SnZrCd2O6 in P4/mmm; PBEsol; ρ: 6.616 g/cm³; average nearest-neighbor distance ⟨dNN⟩: 2.176 angstrom; unit-cell parameter a: 4.068 angstrom; c-axis lattice parameter: 8.051 angstrom; avg. NN distance at the Sn site (6 neighbors): 2.017 angstrom
Heusler MnCo2Sb in Fm-3m; PBEsol; ρ: 9.386 g/cm³; average nearest-neighbor distance ⟨dNN⟩: 2.567 angstrom; unit-cell parameter a: 5.929 angstrom; avg. NN distance at the Sb site (8 neighbors): 2.567 angstrom
WZrS3Se in P3m1; rev-vdW-DF2; ρ: 5.991 g/cm³; average nearest-neighbor distance ⟨dNN⟩: 2.516 angstrom; unit-cell parameter a: 3.473 angstrom; c-axis lattice parameter: 11.95 angstrom; avg. NN distance at the Zr site (6 neighbors): 2.535 angstrom
SiC in Cm; PBEsol; ρ: 3.024 g/cm³; average nearest-neighbor distance ⟨dNN⟩: 1.784 angstrom; unit-cell parameter a: 10.03 angstrom; b: 2.913 angstrom; c-axis lattice parameter: 6.076 angstrom; conventional unit cell angle β: 97.01 ° [lab value: SiC (α (6H), P63mc): density = 3.2 g/cm³]
ordered In0.25Ga0.75Te in P3m1; PBE+D3(BJ); ρ: 5.581 g/cm³; average nearest-neighbor distance ⟨dNN⟩: 2.627 angstrom; unit-cell parameter a: 4.133 angstrom; c-axis lattice parameter: 16.78 angstrom; avg. NN distance at the Te site (3 neighbors): 2.726 angstrom
Hf2Au in I4/mmm; PBEsol; ρ: 15.54 g/cm³; average nearest-neighbor distance ⟨dNN⟩: 2.935 angstrom; unit-cell parameter a: 3.206 angstrom; avg. NN distance at the Hf site (12 neighbors): 3.061 angstrom [lab value: a = 3.231, c = 11.606 Å (X-ray powder diffraction)]
AlB2P3 in P3m1; PBE+D3(BJ); ρ: 2.573 g/cm³; average nearest-neighbor distance ⟨dNN⟩: 2.014 angstrom; unit-cell parameter a: 3.200 angstrom; c-axis lattice parameter: 20.59 angstrom; avg. NN distance at the P site (3 neighbors): 2.028 angstrom
RePtSe4 in P2/m; rev-vdW-DF2; ρ: 9.324 g/cm³; average nearest-neighbor distance ⟨dNN⟩: 2.520 angstrom; unit-cell parameter a: 5.370 angstrom; b: 3.472 angstrom; c-axis lattice parameter: 6.666 angstrom; conventional unit cell angle β: 92.71 °
ordered ZrS0.5Se1.5 in P3m1; PBE+D3(BJ); ρ: 5.273 g/cm³; average nearest-neighbor distance ⟨dNN⟩: 2.641 angstrom; unit-cell parameter a: 3.710 angstrom; c-axis lattice parameter: 11.92 angstrom; avg. NN distance at the Zr site (6 neighbors): 2.653 angstrom
TaHf6C4N3 in R3m; r2SCAN; ρ: 13.30 g/cm³; average nearest-neighbor distance ⟨dNN⟩: 2.260 angstrom; unit-cell parameter a: 3.245 angstrom; c-axis lattice parameter: 55.15 angstrom; avg. NN distance at the Ta site (6 neighbors): 2.238 angstrom
AgZnH3 in Pm-3m; PBE; ρ: 5.971 g/cm³; average nearest-neighbor distance ⟨dNN⟩: 1.982 angstrom; unit-cell parameter a: 3.660 angstrom; avg. NN distance at the Ag site (12 neighbors): 2.588 angstrom
ScWC2 in P63/mmc; PBEsol; ρ: 9.632 g/cm³; average nearest-neighbor distance ⟨dNN⟩: 2.193 angstrom; unit-cell parameter a: 3.096 angstrom; c-axis lattice parameter: 10.50 angstrom; avg. NN distance at the W site (6 neighbors): 2.166 angstrom
SnSSe in P-3m1; PBE+D3(BJ); ρ: 5.527 g/cm³; average nearest-neighbor distance ⟨dNN⟩: 2.707 angstrom; unit-cell parameter a: 3.726 angstrom; c-axis lattice parameter: 11.48 angstrom; avg. NN distance at the Sn site (6 neighbors): 2.735 angstrom [lab value: a = 3.716 Å (CdI2 type (C6))]
CoMnSr2O6 in Fm-3m, [110] axis strained uniaxially by -2.4%; PBE; ρ: 5.684 g/cm³; average nearest-neighbor distance ⟨dNN⟩: 2.058 angstrom; d_min(O–first shell): 1.902 angstrom; distance from oxygen to the furthest atom in its first coordination sphere: 1.956 angstrom; mean strain normal to the load axis: 0.628 %
Pb3Sn3Si2 in P3m1; PBE; ρ: 6.199 g/cm³; average nearest-neighbor distance ⟨dNN⟩: 2.795 angstrom; unit-cell parameter a: 4.577 angstrom; c-axis lattice parameter: 15.27 angstrom; avg. NN distance at the Pb site (4 neighbors): 2.840 angstrom
BiBa2SbO6 in Fm-3m, +1.2% (001) biaxial strain; r2SCAN; ρ: 7.244 g/cm³; average nearest-neighbor distance ⟨dNN⟩: 2.237 angstrom; d_min(O–first shell): 1.984 angstrom; distance from oxygen to the furthest atom in its first coordination sphere: 2.011 angstrom; ε⊥ (normal to the (001) plane): -0.625 %
ordered W0.5Mo1.5N in Imm2; r2SCAN; ρ: 11.39 g/cm³; average nearest-neighbor distance ⟨dNN⟩: 2.115 angstrom
W2ZrSi2 in I4/mmm; PBEsol; ρ: 10.49 g/cm³; average nearest-neighbor distance ⟨dNN⟩: 2.503 angstrom; unit-cell parameter a: 3.838 angstrom; c-axis lattice parameter: 11.07 angstrom; avg. NN distance at the W site (4 neighbors): 2.521 angstrom
FePt in Pm-3m; PBE (remark: not the ground state); ρ: 14.59 g/cm³; average nearest-neighbor distance ⟨dNN⟩: 2.647 angstrom; unit-cell parameter a: 3.057 angstrom; avg. NN distance at the Pt site (8 neighbors): 2.647 angstrom [lab value: FePt (tetraferroplatinum, P4/mmm): density = 15.07 g/cm³]
Zn2Hg2PbS5 in Imm2; r2SCAN; ρ: 6.123 g/cm³; average nearest-neighbor distance ⟨dNN⟩: 2.443 angstrom; unit-cell parameter a: 4.031 angstrom; b: 22.25 angstrom; c-axis lattice parameter: 5.441 angstrom; avg. NN distance at the Pb site (4 neighbors): 2.825 angstrom
Ge2ZrHfO6 in P4/mmm; LDA; ρ: 6.407 g/cm³; average nearest-neighbor distance ⟨dNN⟩: 2.184 angstrom; unit-cell parameter a: 4.045 angstrom; c-axis lattice parameter: 8.093 angstrom; avg. NN distance at the Hf site (6 neighbors): 2.018 angstrom
SnSi7 in P-43m; r2SCAN; ρ: 3.017 g/cm³; average nearest-neighbor distance ⟨dNN⟩: 2.399 angstrom; unit-cell parameter a: 5.578 angstrom; avg. NN distance at the Sn site (4 neighbors): 2.528 angstrom
SnHfO4 in Cmmm; PBE; ρ: 7.861 g/cm³; average nearest-neighbor distance ⟨dNN⟩: 2.093 angstrom; unit-cell parameter a: 6.853 angstrom; b: 6.903 angstrom; c-axis lattice parameter: 3.226 angstrom; avg. NN distance at the Hf site (6 neighbors): 2.101 angstrom
SnC in R3m; PBEsol; ρ: 6.813 g/cm³; average nearest-neighbor distance ⟨dNN⟩: 2.178 angstrom; unit-cell parameter a: 3.557 angstrom; c-axis lattice parameter: 95.94 angstrom; avg. NN distance at the Sn site (4 neighbors): 2.179 angstrom
HfZrS4 in R-3m; PBEsol; ρ: 6.019 g/cm³; average nearest-neighbor distance ⟨dNN⟩: 2.528 angstrom; unit-cell parameter a: 4.685 angstrom; c-axis lattice parameter: 17.33 angstrom; avg. NN distance at the S site (4 neighbors): 2.679 angstrom
HfMoN2 in P-6m2; r2SCAN; ρ: 11.65 g/cm³; average nearest-neighbor distance ⟨dNN⟩: 2.191 angstrom; unit-cell parameter a: 2.980 angstrom; c-axis lattice parameter: 5.605 angstrom
InLi in R-3m; r2SCAN; ρ: 4.746 g/cm³; average nearest-neighbor distance ⟨dNN⟩: 3.033 angstrom; unit-cell parameter a: 3.196 angstrom; c-axis lattice parameter: 14.44 angstrom; shortest distance between indium and a neighbouring atom: 3.033 angstrom [lab value: InLi (Fd-3m): density = 5.158 g/cm³ (single crystal, 293 K)]
VZn2Ge in P4/mmm; PBEsol; ρ: 7.676 g/cm³; average nearest-neighbor distance ⟨dNN⟩: 2.632 angstrom; unit-cell parameter a: 3.722 angstrom; c-axis lattice parameter: 3.972 angstrom; avg. NN distance at the V site (12 neighbors): 2.692 angstrom
Sr2Cs2Cl3I3 in P-4m2; PBE; ρ: 3.336 g/cm³; average nearest-neighbor distance ⟨dNN⟩: 3.234 angstrom; unit-cell parameter a: 6.129 angstrom; c-axis lattice parameter: 12.29 angstrom; avg. NN distance at the Sr site (6 neighbors): 3.080 angstrom
In2PBr in P-6m2; rev-vdW-DF2; ρ: 4.030 g/cm³; average nearest-neighbor distance ⟨dNN⟩: 2.731 angstrom; unit-cell parameter a: 4.181 angstrom; c-axis lattice parameter: 18.54 angstrom; avg. NN distance at the Br site (3 neighbors): 2.972 angstrom
Na2H2SbCl in Pm; PBE; ρ: 2.427 g/cm³; average nearest-neighbor distance ⟨dNN⟩: 2.255 angstrom; unit-cell parameter a: 4.317 angstrom; b: 4.033 angstrom; c-axis lattice parameter: 8.077 angstrom; conventional unit cell angle β: 93.26 °
ordered Ge0.5Si0.5P in P3m1; PBE+D3(BJ); ρ: 2.967 g/cm³; average nearest-neighbor distance ⟨dNN⟩: 2.294 angstrom; unit-cell parameter a: 3.567 angstrom; c-axis lattice parameter: 8.262 angstrom; average P-site bond length (first coordination sphere): 2.274 angstrom